Computed values

AuSbSn (P2$_1$3, #198), +1% biaxial strain in the (001) plane; PET-MAD-S 1.6 (machine-learned potential); volume per atom: 25.2 Å^3/atom
Cd$_3$HgTe$_4$ (Amm2, #38); DFT (r2SCAN); volume per atom: 35.3 Å^3/atom
BaPbTi2O6 (Amm2); PET-OMAD-S (machine-learned potential); volume per atom: 12.6 Å^3/atom
SiTa (Cmmm, #65); DFT (r2SCAN); volume per atom: 15.6 Å^3/atom
MgPd$_4$Sb$_3$Sr$_2$ (P$\bar{4}$m2, #115), +1.2% biaxial strain in the (100) plane; DFT (r2SCAN); volume per atom: 23.1 Å^3/atom
Nb3Fe2Au (P4/mmm); DFT (PBEsol); volume per atom: 14.9 Å^3/atom
cubic lanthanum gallate; hybrid DFT (HSE06); volume per atom: 11.6 Å^3/atom; vs observed: LaGaO3 (Pnma): volume = 11.78 Å³/atom (diffraction)
Fe$_2$Hf (Fd$\bar{3}$m, #227); PET-OMat-S (machine-learned potential); volume per atom: 14.0 Å^3/atom
cubic perovskite barium metasilicate; WC; volume per atom: 10.9 Å^3/atom
Re$_2$TaTe$_8$W (Imm2, #44); rev-vdW-DF2; volume per atom: 25.6 Å^3/atom
AlBSb$_2$ (R3m, #160), +2.25% biaxial strain in the (10-10) plane; DFT (PBEsol); volume per atom: 24.1 Å^3/atom
C$_{12}$H$_{16}$CdN$_2$O$_8$ (C2/m, #12), at 6 GPa; HSE06+D3(BJ); volume per atom: 7.9 Å^3/atom; vs observed: C12H16CdN2O8 (C2/m) at ambient pressure: volume = 9.86 Å³/atom (293 K, diffraction)
C$_3$H$_2$F$_6$O$_4$S$_2$ (P2$_1$, #4), at 4 GPa; r2SCAN+D3(BJ); volume per atom: 10.2 Å^3/atom; vs observed: C3H2F6O4S2 (P21) at ambient pressure: volume = 13.13 Å³/atom (294 K, diffraction)
AlAs$_2$B$_4$P$_3$ (Imm2, #44); MS0; volume per atom: 14.1 Å^3/atom
InBiO4 (Cmcm); mBEEF; volume per atom: 15.6 Å^3/atom
Bi$_7$SbSe$_{12}$ (Pm, #6); r2SCAN+D3(BJ); volume per atom: 28.3 Å^3/atom
GeSi$_2$ (P$\bar{3}$m1, #164), +2.4% biaxial strain in the (0001) plane; Tersoff (force field); volume per atom: 21.6 Å^3/atom
Hf$_5$Te$_4$ (I4/m, #87); DFT (r2SCAN); volume per atom: 24.1 Å^3/atom
Bi$_2$O$_4$Sr (C2/m, #12), -3% biaxial strain in the (100) plane; HSE06+D3; volume per atom: 18.0 Å^3/atom
B19 AuTi, -0.75% uniaxial strain along [010]; DFT (PBEsol); volume per atom: 16.2 Å^3/atom; vs observed: unstrained AuTi (Pm-3m): volume = 17.23 Å³/atom (diffraction)
Br$_3$F (Cmc2$_1$, #36), at 2 GPa; rev-vdW-DF2; volume per atom: 24.1 Å^3/atom
Al$_{11}$Ti$_5$ (P4mm, #99); DFT (r2SCAN); volume per atom: 15.7 Å^3/atom
AgBiIn$_2$Se$_2$ (I$\bar{4}$m2, #119); DFT (PBEsol); volume per atom: 30.6 Å^3/atom
C$_6$H$_6$IP (P2$_1$/m, #11); rVV10; volume per atom: 13.1 Å^3/atom